Computed values

Heusler Ru2FeSn by SevenNet-l3i5 (machine-learned potential) => cell volume per atom 14.8 Å^3/atom; vs observed: volume = 14.91 Å³/atom (diffraction)
rock-salt indium(III) arsenide (Fm-3m) by SevenNet-l3i5 (machine-learned potential) => cell volume per atom 23.9 Å^3/atom; vs observed: InAs (F-43m): volume = 27.79 Å³/atom (diffraction)
zinc-blende aluminum antimonide, (110)-plane biaxial strain: -1.5% by PET-MAD-S 1.6 (machine-learned potential) => cell volume per atom 29.0 Å^3/atom; vs observed: unstrained AlSb (F-43m): volume = 28.86 Å³/atom (diffraction)
BaAl2HfO6 (R32), pressurized to 4.5 GPa by PET-OMAD-S+D3(BJ) (machine-learned potential) => cell volume per atom 10.3 Å^3/atom
PbGe (F-43m) by r²SCAN => cell volume per atom 32.2 Å^3/atom
InGa5P3As3 (Pm), uniaxial strain ∥ [001]: +2% by PBEsol => cell volume per atom 22.4 Å^3/atom
ScCu2InO4 (C2/m), +1% biaxial strain in the (010) plane by PBEsol => cell volume per atom 13.3 Å^3/atom
AuCuSn2 (P-3m1), uniaxial strain ∥ [0001]: -2.4% by PBEsol => cell volume per atom 20.1 Å^3/atom
RbCuTiN2 (P-4m2) by PET-OMat-S (machine-learned potential) => cell volume per atom 17.0 Å^3/atom
AlBN2 (Cm) by PET-OMat-S (machine-learned potential) => cell volume per atom 8.8 Å^3/atom
GaAlN2 (P3m1) by PBE => cell volume per atom 11.2 Å^3/atom
ZrGe (zirconium monogermanide) (Fm-3m) by LAK => cell volume per atom 21.1 Å^3/atom
Y6ScInN8 (C2/m) by PET-MAD-S 1.6 (machine-learned potential) => cell volume per atom 14.0 Å^3/atom
Sb2GaP3 (P-6m2) by r2SCAN+rVV10 => cell volume per atom 24.7 Å^3/atom
Cs2CuScCl6 (P-3m1), (11-20)-plane biaxial strain: -1% by PBEsol => cell volume per atom 26.5 Å^3/atom
ZnSiN2 (R3m) by PBE+D3(BJ) => cell volume per atom 10.6 Å^3/atom
ZnGeN2 (zinc germanium nitride) (R3m), pressurized to 15 GPa by PBEsol => cell volume per atom 10.7 Å^3/atom; vs observed: ZnGeN2 (Pna21) at ambient pressure: volume = 11.40 Å³/atom (diffraction)
Y3Sc2AlN6 (Cm) by r²SCAN => cell volume per atom 12.7 Å^3/atom
Pb3Ti2SiO9 (P4/mmm) by PBEsol => cell volume per atom 11.5 Å^3/atom
RhCo (P-3m1) by r²SCAN => cell volume per atom 12.5 Å^3/atom
MgInAlO4 (Imma), uniaxial strain ∥ [001]: +1% by BLYP => cell volume per atom 12.1 Å^3/atom
Mg2SSe (P3m1), at 4 GPa by PBEsol => cell volume per atom 23.1 Å^3/atom
Sn2ZrHfO6 (Pmm2) by optB88-vdW => cell volume per atom 14.6 Å^3/atom
K2Te3 (potassium tritelluride) (Pnma) by PET-OMat-S (machine-learned potential) => cell volume per atom 39.5 Å^3/atom; vs observed: volume = 38.32 Å³/atom (diffraction)